First-principles data

Formula	Space group	System	Method	Remark	Result	lab value
Hf3ZrO8	Amm2	+2% uniaxial strain along [001], other dimensions held	DFT (PBEsol)	-	calculated smallest direct gap 4.528 eV	-
LaAg3Si2	P6/mmm, #191	-	PET-MAD-S 1.6 (machine-learned potential)	without LO-TO splitting	top optical phonon 253 cm-1	-
GaFeO3	R32, #155	+2.4% biaxial strain in the (11-20) plane, other dimensions held	CHGNet 0.3.0 (machine-learned potential)	not the ground state	energy relative to the unstrained cell 11.27 meV/atom; mean in-plane stress, positive in tension 7.261 GPa	-
MnFe3	Pm-3m, #221	+1.5% biaxial strain in the (001) plane	DFT (PBE)	doubtful	density of states within about 0.2 eV of the Fermi level 1.682 states/eV per atom; mean Fermi velocity 2.627 10⁵ m/s; energy relative to the unstrained cell 5.860 meV/atom; mean in-plane stress, positive in tension 5.670 GPa	-
ZnSe	R3m, #160	-	DFT-LDA	-	mean electron mass 0.09 m_e	ZnSe (zincblende, F-43m): electron mass 0.145 m_e (300 K)
Co2FeAl	Fm-3m	+1% uniaxial strain along [001]	vdW-DF-cx	-	mean Fermi velocity 5.970 10⁵ m/s; largest spin moment on one atom 2.782 μB	CoFe0.5Al0.5 (Pm-3m): ordered moment 2.68 μB (film, 10 nm, for Fe, 300 K, XMCD sum rules)
Ni2HgSi	P4/mmm, #123	-	PET-OMat-S (machine-learned potential)	-	elastic constant C44 35.12 GPa; Poisson's ratio (Hill average) 0.365; longitudinal speed of sound in a polycrystal 4.161 km/s; transverse speed of sound in a polycrystal 1.917 km/s; elastic Debye temperature 270.1 K	-
Cs4SnS4	P-43m, #215	+2.4% biaxial strain in the (001) plane	DFT (PBEsol)	-	volume 38.1 Å³/atom	-
Fe2Au3C	P4332, #212	-	DFT (PBE)	-	lattice constant a 7.020 Å	-
rutile TiO2	P42/mnm	-	GW (G0W0 from PBE)	-	calculated smallest direct gap 3.203 eV	smallest direct gap 3.2 eV (rutile)
Sb2IrCoO6	P4mm, #99	-	HSE06 hybrid DFT	-	net moment 0.10 μB/atom	-
LiMnSeTe	Cm	-3% uniaxial strain along [100]	DFT (PBEsol)	doubtful	energy relative to the unstrained cell 2.843 meV/atom	-
Na2ZnSiO4	C2221, #20	-	MACE-MPA-0+D3(BJ) (machine-learned potential)	-	shear modulus (Hill average) 20.37 GPa; Young's modulus (Hill average) 55.87 GPa	-
CaTaO3	Pm-3m, #221	+1.5% uniaxial strain along [110], other dimensions held	DFT (PBE)	-	density of states within about 0.2 eV of the Fermi level 0.231 states/eV per atom	-
ordered Si0.5Ge0.5	Cm, #8	-	GFN1-xTB (tight binding)	-	shear modulus (Hill average) 39.58 GPa; Young's modulus (Hill average) 101.5 GPa; Poisson's ratio (Hill average) 0.282; Vickers hardness (empirical estimate) 5.977 GPa; longitudinal speed of sound in a polycrystal 6.000 km/s	-
V2SSe3	P3m1	+1% biaxial strain in the (0001) plane	PBE+D3(BJ)	-	strain normal to the (0001) plane -0.593 %	-
PbTe	Cmcm	-	GW (G0W0 from PBE)	-	calculated band gap 0.84 eV	PbTe (rock salt, Fm-3m): band gap 0.31 eV (300 K)
BP	F-43m, #216	on the lattice of BAs	rev-vdW-DF2	-	calculated smallest direct gap 3.246 eV	BP (F-43m): smallest direct gap 4.25 eV (film, photo- and electroreflectance)
ZnSiO3	Cm, #8	-2% uniaxial strain along [001]	DFT (PBEsol)	-	volume 10.0 Å³/atom	unstrained ZnSiO3 (C2/c): volume 11.05 Å³/atom (diffraction)
TaVN2	P3m1	-3% biaxial strain in the (0001) plane	DFT (PBE)	-	lattice constant a 3.002 Å; lattice constant c 5.898 Å; density 9.379 g/cm³; mean distance to the nearest neighbour 1.901 Å; shortest distance from Ta to its first shell of neighbours 2.013 Å; longest distance from Ta to its first shell of neighbours 2.118 Å	-
FePt2Ni	P4/mmm	-	DFT-LDA	not the ground state	net moment 1.10 μB/atom	-
ordered Sn0.25Si0.75O2	P3, #143	+1.5% biaxial strain in the (0001) plane	DFT (PBEsol)	-	volume 18.1 Å³/atom	-
Y3In5N8	Cmm2	+2.4% biaxial strain in the (001) plane, other dimensions held	DFT (PBE)	-	mean electron mass 0.15 m_e	-
Pd3Co2NiSi3	Pm	-	DFT (PBEsol)	-	density of states within about 0.2 eV of the Fermi level 0.678 states/eV per atom; spin polarisation near the Fermi level -22.78 %; largest spin moment on one atom 0.497 μB	-
Li2PbNb2O7	I4/mmm, #139	-	DFT (PBE)	-	calculated smallest direct gap 2.220 eV	-
Ga2AlN3	I-4m2, #119	+1.5% shear strain between [100] and [001]	DFT (PBEsol)	-	static permittivity 9.7	-
Y2ScGaN4	P4mm	-	DFT (PBE)	-	calculated smallest direct gap 0.366 eV	-
Ga3Al3NAs5	Pmm2, #25	-	MACE-MPA-0 (machine-learned potential)	-	volume 21.3 Å³/atom	-
ordered KCdP0.5Sb0.5	P3m1, #156	-	PET-MAD-S 1.6 (machine-learned potential)	-	elastic constant C44 4.34 GPa; Poisson's ratio (Hill average) 0.293	-
NaTlSe2	I-4m2, #119	-	r2SCAN meta-GGA	-	energy of formation -0.34 eV/atom	-
InGa3Al2N6	P3m1, #156	-	PET-OMAD-S (machine-learned potential)	-	energy of formation -0.76 eV/atom	-
AuIn4	Ccce, #68	-1% biaxial strain in the (010) plane	DFT (PBEsol)	doubtful	energy relative to the unstrained cell 1.402 meV/atom	-